crystal  symmetry  system  functional  remark  highest optical phonon frequency at Γ [cm^-1]  experimental value
Ga2TeSe  R3m  at p = 2 GPa  PBE+D3(BJ)  without LO-TO splitting  304  -
SnAl2SrO6  Imm2  -  rigid-ion Morse (force field)  without LO-TO splitting  872  -
TiAl2CaO6  P4/mmm  -  rigid-ion Morse (force field)  without LO-TO splitting  866  -
YAlO3  P3m1  +2% biaxial strain parallel to (0001)  DFT (PBEsol)  without LO-TO splitting  723  -
AgPdLi2  Fm-3m  -  PET-MAD-S 1.6 (machine-learned potential)  without LO-TO splitting  412  -
Al2O3  R-3  +1% axial strain in the [0001] direction  PBE+D3(BJ)  without LO-TO splitting  724  unstrained Al2O3 (corundum, R-3c): highest zone-centre phonon 751 cm⁻¹ (ceramic, Raman backscattering)
MnCoNi6  P4/mmm  -  DFT (PBE)  without LO-TO splitting  275  -
V2SeS  P-6m2  -  MACE-MPA-0 (machine-learned potential)  not the ground state; doubtful: it relaxed to a cell whose proportions differ from the given one's by over 8%; without LO-TO splitting  270  -
Al3SbP2As2  Fmm2  -  DFT (PBE)  without LO-TO splitting  422  -
Hg6S5Se  P3m1  -  Stillinger-Weber (force field)  without LO-TO splitting  347  -
NiCoOsSi6  P3m1  -  MACE-MPA-0 (machine-learned potential)  without LO-TO splitting  352  -
D022 Al3Ti  I4/mmm  -1.6% axial strain in the [110] direction  DFT (PBE)  without LO-TO splitting  365  -
ZrCrCN  P4/mmm  -  MACE-MPA-0 (machine-learned potential)  without LO-TO splitting  549  -
Ti2SrBaO6  P4mm  uniaxial strain ∥ [100]: +2.4%, transverse dimensions constant  DFT (PBE)  without LO-TO splitting  772  -
PbNiC  F-43m  -  DFT (PBEsol)  without LO-TO splitting  212  -
NiCo2Fe  P-6m2  -  EAM (force field)  without LO-TO splitting  308  -